As measured, MnF3·3H2O (P21/c) has a volume of 9.83 Å³/atom (293 K, diffraction). When MnF3·3H2O in P21/c is calculated with r²SCAN+U+rVV10, the atomic volume is 9.5 Å³/atom.
When AlInSb₂ in P4̄m2, tetragonal is calculated with r²SCAN+rVV10, the elastic stiffness C11 is 93.0 GPa, the elastic stiffness C12 is 23.0 GPa, the elastic stiffness C13 is 39.5 GPa, the elastic stiffness C33 is 74.9 GPa, the elastic stiffness C44 is 34.6 GPa and the elastic stiffness C66 is 18.3 GPa.
We ran r2SCAN meta-GGA on Ga₃AuMg₄ in P4/mmm, tetragonal and found that its average imaginary part of the interband relative permittivity (800–2500 nm) is 36.
We ran r2SCAN meta-GGA on Ca2ZrRh3 in Cmmm and found that its nearest-neighbour bond length d(Zr–Rh) is 2.72 angstrom and its nearest-neighbour bond length d(Ca–Rh) is 2.83 angstrom.